DFT results

* BaCaAs2O7 in P21/c: HSE06 calculated E_gap 5.82 eV
* Mg5ScAl7Si5N18 in P1: HSE06 calculated E_gap 5.21 eV
* (HF)(NF3) in Cmc21: HSE06 calculated E_gap 9.03 eV
* CuGaTe2 in Pna21: HSE06 calculated E_gap 1.46 eV [experiment: CuGaTe2 (chalcopyrite, I-42d): band gap 1.24 eV (direct)]
* Mg3Ti2B10 in Cmmm: r²SCAN calculated E_gap 0.00 eV
* demicheleite-(I) (BiSI): an optimally tuned hybrid with spin-orbit coupling calculated E_gap 1.93 eV [experiment: band gap 1.63 eV (band-edge photoluminescence peak at room temperature)]
* TiCoBeAl in F-43m: r²SCAN calculated E_gap 0.45 eV
* Sc2Ta4O2Se11 in P-1: PBEsol calculated E_gap 0.28 eV
* behierite (TaBO4): r²SCAN calculated E_gap 4.04 eV
* AsTeIO7 in Pc: r2SCAN+D4 calculated E_gap 3.27 eV
* Sc2UO5F2 in P4/mmm: HSE06 calculated E_gap 3.70 eV
* CsZnPS4 in I222: HSE06 calculated E_gap 3.90 eV
* SnWO4 in Pnna: r²SCAN calculated E_gap 1.53 eV [experiment: band gap 1.7 eV (α (orthorhombic), indirect, approximate)]
* La5B2O2N4 in C2/m: r2SCAN+rVV10 calculated E_gap 0.00 eV
* CsSnIBr2 in P4/mbm: HSE06 calculated E_gap 0.85 eV [experiment: CsSnIBr2 (phase not stated): optical gap 1.65 eV (Tauc plot)]
* BaBeGeO4 in I-4: r²SCAN calculated E_gap 4.81 eV